Simulation summary

ordered Co2Si0.5Ge0.5 in Pmc2_1 by PBEsol => mean atomic volume 11 Å^3/atom
CaMnO2 in P4/mmm, spins parallel by optPBE-vdW => N(E) within ~0.4 eV of EF 0.265 states/eV per atom, near-EF spin polarization -35.73 %, largest atomic spin magnetic moment 3.184 Bohr magnetons
CsGaBr6 in P1 by PBEsol (remark: without LO-TO splitting) => highest optical phonon frequency at Γ 280 cm⁻¹
Ba4Sr3MgGe4 in Pm by HSE06 => mean atomic volume 35 Å^3/atom
LiLa2RuO6 in P21/c by PBEsol => largest atomic spin magnetic moment 1.863 Bohr magnetons [experiment: ordered moment 2.2 μB (powder, for Ru, neutron diffraction)]
ZrSeTe in C2/m by rev-vdW-DF2 => mean atomic volume 28 Å^3/atom
CH3F2NOS in P-1, at p = 1 GPa by HSE06+D3(BJ) => theoretical band-gap energy 6.8 eV
Cs2MgBr2Cl2 in I4/mmm by LDA => hole effective mass mh* harmonically averaged over directions 1.500 m₀
Fr2AgBr6 in Fm-3m by PET-MAD-S 1.6 (machine-learned potential) => mean atomic volume 34 Å^3/atom
CuPbF6 in P-31c by TASK => magnetic moment per atom 0.1 Bohr magnetons per atom
OsGaO4 in P21/c by rMS-RPBEl => theoretical band-gap energy 0.0 eV
NbIr2Rh in Cmcm by PBEsol => heat of formation -0.6 eV per atom
ZrNi2Ge in P6_3/mmc, +2.4% biaxial (0001) strain at constant perpendicular cell length by MS-PBEl => N(E) within ~0.2 eV of EF 0.670 states/eV per atom
CoNiPt2 in P-6m2 by r²SCAN (remark: doubtful: two programs disagree under PBEsol) => heat of formation -0.1 eV per atom
Al3Sc2In2N7 in I4/mmm, (001) in-plane biaxial strain of -1.5% by PET-OMAD-S (machine-learned potential) => E(ε) − E(0) 5.875 meV atom⁻¹, direction-averaged in-plane stress σip (positive for tension) -6.192 GPa
Ge2MnSe4 in C2/m, two-up, one-down spin sequence by BEEF-vdW (remark: doubtful) => energy difference ΔE with respect to the FM-initialised solution 3.144 meV per Mn atom